DFT (r2SCAN) predicts that Ga$_9$AuPt$_8$Ta$_8$Hf (space group P31m, No. 157) (temperature: 300) has a phonon thermal conductivity along the c axis at 300 K from r2SCAN Boltzmann transport calculations of 19.33 W m-1 K-1.
DFT (r2SCAN) gives Nb$_4$LaSr$_2$SbO$_8$ (space group P2$_1$/m, No. 11) (temperature: 300) a phonon thermal conductivity along the c axis at 300 K from r2SCAN Boltzmann transport calculations of 1.56 W m-1 K-1.
DFT (r2SCAN) gives Sn$_2$TiO$_6$ (space group P4$_2$/mnm, No. 136) (temperature: 300) a phonon thermal conductivity along the c axis at 300 K from r2SCAN Boltzmann transport calculations of 20.91 W m-1 K-1.
r2SCAN+rVV10 predicts that zincblende beryllium selenide (temperature: 300) has a phonon thermal conductivity along the c axis at 300 K from r2SCAN Boltzmann transport calculations of 105.32 W m-1 K-1.
DFT (r2SCAN) gives B$_2$OS$_2$ (space group Cmc2$_1$, No. 36) (temperature: 300, grain: 20) a phonon thermal conductivity along the c axis at 300 K from r2SCAN Boltzmann transport calculations of 35.61 W m-1 K-1.
DFT (r2SCAN) predicts that rubidium niobate (space group P4mm, No. 99) (temperature: 300) has a phonon thermal conductivity along the c axis at 300 K from r2SCAN Boltzmann transport calculations of 2.72 W m-1 K-1.
r2SCAN+rVV10 predicts that ZrIBr (space group R3m) (temperature: 300) has a phonon thermal conductivity along the c axis at 300 K from r2SCAN Boltzmann transport calculations of 1.20 W m-1 K-1.
DFT (r2SCAN) gives AlLaBaGeO$_6$ (space group F$\bar{4}$3m, No. 216) (temperature: 300) a phonon thermal conductivity along the c axis at 300 K from r2SCAN Boltzmann transport calculations of 3.53 W m-1 K-1 and a r2SCAN isotope effect P = (κ$_{pure}$ − κ$_{nat}$)/κ$_{nat}$ on the lattice thermal conductivity at 300 K of 0.3 %.
r2SCAN+rVV10 predicts that KAgZnTe2 (space group Pnma) (temperature: 300) has a phonon thermal conductivity along the c axis at 300 K from r2SCAN Boltzmann transport calculations of 0.59 W m-1 K-1.
r2SCAN+rVV10 predicts that ordered CsW$_{1.5}$Mo$_{1.5}$Se$_3$ (space group P$\bar{6}$, No. 174) (temperature: 300) has a phonon thermal conductivity along the c axis at 300 K from r2SCAN Boltzmann transport calculations of 7.77 W m-1 K-1.
DFT (r2SCAN) predicts that Ga$_4$In$_2$O$_9$ (space group P6$_3$/mcm, No. 193) (temperature: 300) has a phonon thermal conductivity along the c axis at 300 K from r2SCAN Boltzmann transport calculations of 10.65 W m-1 K-1.
r2SCAN+rVV10 gives InCs$_3$Sb$_2$ (space group Immm, No. 71) (temperature: 300) a phonon thermal conductivity along the c axis at 300 K from r2SCAN Boltzmann transport calculations of 0.35 W m-1 K-1.
DFT (r2SCAN) gives GaGe2Si2As (space group P3m1) (temperature: 300) a phonon thermal conductivity along the c axis at 300 K from r2SCAN Boltzmann transport calculations of 42.82 W m-1 K-1.
DFT (r2SCAN) gives In$_4$K$_4$Ge$_{19}$ (space group P$\bar{4}$3n, No. 218) (temperature: 300) a phonon thermal conductivity along the c axis at 300 K from r2SCAN Boltzmann transport calculations of 2.77 W m-1 K-1.
DFT (r2SCAN) predicts that UBiBaKO$_7$ (space group Imma, No. 74) (temperature: 300) has a phonon thermal conductivity along the c axis at 300 K from r2SCAN Boltzmann transport calculations of 1.62 W m-1 K-1.
DFT (r2SCAN) predicts that ZnLuLiP$_2$ (space group P3m1, No. 156) (temperature: 300) has a phonon thermal conductivity along the c axis at 300 K from r2SCAN Boltzmann transport calculations of 6.43 W m-1 K-1.
DFT (r2SCAN) gives Nb$_7$LaO$_{19}$ (space group P1, No. 1) (temperature: 300) a phonon thermal conductivity along the c axis at 300 K from r2SCAN Boltzmann transport calculations of 2.15 W m-1 K-1.
DFT (r2SCAN) predicts that ilmenite-type magnesium metastannate (space group R$\bar{3}$, No. 148) (temperature: 300, grain: 20) has a phonon thermal conductivity along the c axis at 300 K from r2SCAN Boltzmann transport calculations of 13.62 W m-1 K-1. In experiments on MgSnO3 (phase not stated), the thermal conductivity is 7.61 W/(m K) (317.3 K, bulk density 5.18 g/cm3, water absorption 0.26%).
DFT (r2SCAN) gives lithium gallate (space group I$\bar{4}$2d, No. 122) (temperature: 300) a phonon thermal conductivity along the c axis at 300 K from r2SCAN Boltzmann transport calculations of 32.35 W m-1 K-1. When LiGaO2 (Pna21) is measured, the thermal conductivity is 17 W/(m K) (single crystal, 295 K, 3-omega).
DFT (r2SCAN) gives TaAlZn$_2$N$_4$ (space group I$\bar{4}$2m, No. 121) (temperature: 300) a phonon thermal conductivity along the c axis at 300 K from r2SCAN Boltzmann transport calculations of 42.77 W m-1 K-1.
DFT (r2SCAN) predicts that MgSi10C10 (space group R3m) (temperature: 300) has a phonon thermal conductivity along the c axis at 300 K from r2SCAN Boltzmann transport calculations of 47.85 W m-1 K-1.
r2SCAN+rVV10 gives ordered CdAs$_{0.25}$P$_{0.75}$ (space group P2$_1$, No. 4) (temperature: 300) a phonon thermal conductivity along the c axis at 300 K from r2SCAN Boltzmann transport calculations of 1.78 W m-1 K-1.
DFT (r2SCAN) gives Ta$_3$YS$_6$ (space group P6$_3$22, No. 182) (temperature: 300) a phonon thermal conductivity along the c axis at 300 K from r2SCAN Boltzmann transport calculations of 6.26 W m-1 K-1.
r2SCAN+rVV10 gives WIn$_2$N$_4$ (space group Fd$\bar{3}$m, No. 227) (temperature: 300, grain: 20) a phonon thermal conductivity along the c axis at 300 K from r2SCAN Boltzmann transport calculations of 22.08 W m-1 K-1.
r2SCAN+rVV10 predicts that trigonal magnesium arsenide (temperature: 300) has a phonon thermal conductivity along the c axis at 300 K from r2SCAN Boltzmann transport calculations of 2.48 W m-1 K-1.
DFT (r2SCAN) gives Mo$_2$KO$_4$ (space group P$\bar{1}$, No. 2) (temperature: 300) a phonon thermal conductivity along the c axis at 300 K from r2SCAN Boltzmann transport calculations of 2.96 W m-1 K-1.
DFT (r2SCAN) gives ordered Ga$_{0.2}$Al$_{0.8}$N (space group P3m1, No. 156) (temperature: 300, grain: 20) a phonon thermal conductivity along the c axis at 300 K from r2SCAN Boltzmann transport calculations of 59.58 W m-1 K-1.
DFT (r2SCAN) gives Zn2SiO4 (space group I-42d) (temperature: 300) a phonon thermal conductivity along the c axis at 300 K from r2SCAN Boltzmann transport calculations of 11.08 W m-1 K-1.
DFT (r2SCAN) predicts that Sm$_3$O$_7$As (space group P2$_1$/c, No. 14) (temperature: 300) has a phonon thermal conductivity along the c axis at 300 K from r2SCAN Boltzmann transport calculations of 3.42 W m-1 K-1.
DFT (r2SCAN) gives BiNiLa (space group F$\bar{4}$3m, No. 216) (temperature: 300) a phonon thermal conductivity along the c axis at 300 K from r2SCAN Boltzmann transport calculations of 3.40 W m-1 K-1.
DFT (r2SCAN) predicts that Cs$_3$ScB$_2$O$_6$ (space group P2$_1$, No. 4) (temperature: 300) has a phonon thermal conductivity along the c axis at 300 K from r2SCAN Boltzmann transport calculations of 0.38 W m-1 K-1.
DFT (r2SCAN) predicts that Ga$_2$BeGeN$_4$ (space group P$\bar{4}$2m, No. 111) (temperature: 300) has a phonon thermal conductivity along the c axis at 300 K from r2SCAN Boltzmann transport calculations of 86.65 W m-1 K-1 and a r2SCAN isotope effect P = (κ$_{pure}$ − κ$_{nat}$)/κ$_{nat}$ on the lattice thermal conductivity at 300 K of 17.9 %.